First-principles data

Task: estimate the PBE+D3(BJ) result for the (001) surface of BaCO3 (space group Pnma) (13.3 Å film).
Answer: electron affinity χ 0.53 eV

Q: What does DFT (LDA) give for an ultrathin sheet of monoclinic ordered GeS<sub>0.5</sub>Se<sub>0.5</sub> (space group P2<sub>1</sub>/m) (3 layers thick)?
A: The electron affinity χ is 3.88 eV.

Task: estimate the HSE06@PBE result for an ultrathin sheet of BiSb<sub>3</sub>Se<sub>2</sub>Te<sub>2</sub>S<sub>2</sub>.
Answer: electron affinity χ 4.30 eV

Task: estimate the PBE+D3(BJ) result for the (010) surface plane of monoclinic ordered Si<sub>1.5</sub>Ge<sub>0.5</sub>C (space group Cc) (10.1 Å thick layer).
Answer: electron affinity χ 4.84 eV

Q: What does BLYP give for the (100) surface of ZrO2 (space group P42/nmc) (3.6 Å film)?
A: The electron affinity χ is 2.51 eV.
In the lab, ZrO2 (phase not stated) shows an electron affinity of 2.07 eV.

Q: What does DFT-PBE give for the (100) surface plane of tetragonal KLaTi<sub>2</sub>O<sub>6</sub> (space group I-42m) (8.3 Å thick layer)?
A: The electron affinity χ is 3.69 eV.

Task: estimate the DFT-PBEsol result for the (010) surface of Mg3Se2S (space group Cmc21) (3.6 Å film).
Answer: electron affinity χ 2.99 eV

Task: estimate the DFT-PBEsol result for an ultrathin sheet of trigonal HfPt<sub>2</sub>S<sub>6</sub> (space group P-31m) (2 layers thick).
Answer: electron affinity χ 4.71 eV

Q: What does DFT-PBEsol give for the (11-20) surface plane of trigonal BeZn<sub>3</sub>S<sub>3</sub>Se (space group P3m1) (3.7 Å thick layer)?
A: The electron affinity χ is 3.00 eV.

Task: estimate the PBE+D3(BJ) result for the (110) surface of zinc-blende ZnS (space group F-43m) (11.4 Å film).
Answer: electron affinity χ 3.65 eV
In the lab, the (110) surface of ZnS (F-43m) shows an electron affinity of 3.8 eV ((110) face, photoemission ionisation energy minus band gap).

Task: estimate the PBE+D3 result for a sheet of Sb4SSe2Te3 (space group Cm) (2 layers) (remark: doubtful).
Answer: electron affinity χ 4.46 eV

Q: What does HSE06@PBE give for the (100) surface plane of tetragonal BaCdPF (space group P4/nmm) (4.3 Å thick layer)?
A: The electron affinity χ is 2.58 eV.